DFT results

According to revTPSS, CuMnSb in I$\bar{4}$m2 (-3% uniaxial strain along [100]) has a density of states within about 0.4 eV of the Fermi level of 0.353 states/eV per atom and a largest spin moment on one atom of 3.880 μB. In the lab, CuMnSb (F-43m) shows an ordered moment of 3.9 μB (for Mn, at a low temperature, by neutron diffraction, on a powder and a single crystal).

At the DFT-PBEsol level, Mn2OS in R-3m (spins alternating (10-11) planes) shows a largest spin moment on one atom of 4.043 μB and an energy relative to the ferromagnetic start of -133.0 meV per Mn atom.

At the optB88-vdW level, Ti2WSi2Ge4 in C2 (+2.4% uniaxial strain along [010], other dimensions held) shows a density of states within about 0.2 eV of the Fermi level of 0.318 states/eV per atom.

At the SevenNet-0 (machine-learned potential) level, CoNiGeSi in Pmn2$_{1}$ shows a lowest optical phonon at the zone centre (negative if imaginary) of 103.2 cm⁻¹.

According to r2SCAN+rVV10, wurtzite InSb (remark: without LO-TO splitting) has a highest zone-center phonon frequency of 179 cm-1. As measured, InSb (zinc blende, F-43m) has a highest zone-centre phonon of 180 cm⁻¹ (Raman spectroscopy).

According to DFT-PBEsol, Tl$_{5}$Te$_{3}$ in I4/mcm (+1% biaxial strain in the (100) plane) has a density of states within about 0.4 eV of the Fermi level of 0.334 states/eV per atom, an energy relative to the unstrained cell of 1.054 meV/atom and a mean in-plane stress, positive in tension of 0.547 GPa.

At the PET-OMat-S (machine-learned potential) level, HfTi$_{2}$Si$_{3}$ in Cmmm (at 8 GPa) shows a volume of 14.8 Å³/atom.

At the HSE06@PBE level, YGaAl2N4 in P-42m (+1.8% shear strain between [110] and [001]) shows a theoretical smallest direct gap of 3.782 eV.

According to DFT-PBE, ZrTa$_{2}$Nb$_{2}$N$_{5}$ in R3m has a density of 10.67 g/cm³ and a mean distance to the nearest neighbour of 2.207 Å.

According to HSE06@PBE, GeSi$_{2}$O$_{6}$ in C2 (-1% biaxial strain in the (001) plane) has a theoretical smallest direct gap of 6.703 eV.

According to SevenNet-0 (machine-learned potential), CdMnSSe in Cm (-1% biaxial strain in the (001) plane) has a volume of 25.8 Å³/atom.

At the TASK level, MgCdS$_{2}$ in R$\bar{3}$m (+1.5% biaxial strain in the (0001) plane, other dimensions held) shows a mean electron effective mass of 0.35 m_e.

According to PET-MAD-S 1.6 (machine-learned potential), MoZrN$_{2}$ in Pnnm (remark: without LO-TO splitting) has a highest zone-center phonon frequency of 582 cm-1.

According to DFT-PBEsol, Re$_{2}$MoO$_{9}$ in Cmmm (at 9 GPa) (remark: doubtful) has a density of states within about 0.4 eV of the Fermi level of 0.286 states/eV per atom.

According to DFT (LDA), GaAlAs$_{2}$ in Cm (-1.5% uniaxial strain along [100]) has a theoretical band gap of 0.88 eV.

At the DFT-PBEsol level, W$_{2}$CoAl$_{5}$ in P4/mmm (+1% uniaxial strain along [100]) shows a volume of 14.3 Å³/atom.

According to DFT-PBEsol, Ga$_{2}$SbCl in R$\bar{3}$m has a lattice constant a of 4.137 Å, a lattice constant c of 19.30 Å, a density of 5.166 g/cm³ and a mean distance to the nearest neighbour of 2.831 Å.

At the DFT-PBEsol level, GaB$_{2}$N$_{2}$P in P3m1 shows a theoretical smallest direct gap of 1.164 eV.

At the revTPSS level, B1 InAs shows a theoretical band gap of 0.00 eV. Experiment gives InAs (sphalerite, F-43m) a band gap of 0.36 eV (at Γ).

At the DFT-PBE level, Hg$_{2}$SSe in P$\bar{4}$m2 (-0.5% biaxial strain in the (001) plane) shows a lattice constant a of 4.315 Å, a lattice constant c of 6.186 Å, a density of 7.383 g/cm³, a mean distance to the nearest neighbour of 2.634 Å, a shortest distance from Hg to its first shell of neighbours of 2.613 Å and a longest distance from Hg to its first shell of neighbours of 2.698 Å.

According to rev-vdW-DF2, InAl$_{3}$B$_{2}$N$_{6}$ in P3m1 has a formation energy of -0.83 eV/atom.

According to TPSS, VMn in Pm-3m (+3.6% shear strain between [001] and [110]) has a mean Fermi velocity of 5.477 10⁵ m/s, an energy relative to the unstrained cell of 5.156 meV/atom and a shear stress of 3.865 GPa.

At the vdW-DF level, CdHgBr$_{4}$ in P$\bar{4}$m2 shows a volume of 37.6 Å³/atom.

At the DFT-r2SCAN level, Nb$_{2}$AlC MAX phase in P6$_{3}$/mmc (at 12 GPa) shows a density of states within about 0.2 eV of the Fermi level of 0.329 states/eV per atom.